compound, symmetry, case, functional, volume [Å³/atom], expt.
Cd4MnSe4Te, I-4, -, r2SCAN+rVV10, 28.8, -
Ni3Ta7O20, Cmmm, -, r²SCAN, 11.3, -
(C16H17ONSe)(C16H17O2N), P1, -, r2SCAN+D4, 9.0, -
As7Pt2Rh12, R-3, -, r²SCAN, 15.5, -
FeGe2Y, P2_1/m, no spin, r²SCAN, 17.7, -
CsLa3Te4, R-3m, -, r2SCAN+rVV10, 38.0, -
La4Se, P4/nmm, -, r2SCAN+rVV10, 36.2, -
Mg3CH3Br5, P31m, -, r2SCAN+rVV10, 19.1, -
Ta3Ir2PtAl2Sb, I-4m2, -, r²SCAN, 18.7, -
Ge2O6Sn, P4_2/mnm, -, HSE06, 10.2, -
PPt4, R-3m, -, r²SCAN, 15.8, -
Be4ISb5, I-4, -, r2SCAN+rVV10, 25.1, -
InO6Sb3, P-1, -, HSE06, 20.1, -
Cu5AuGa2Al4O12, P2/m, -, r²SCAN, 10.4, -
Al12Ba6O25, C2, -, r²SCAN, 14.8, -
WP (tungsten phosphide), P-6m2, -, r²SCAN, 14.5, WP (Pnma): volume = 14.39 Å³/atom (diffraction)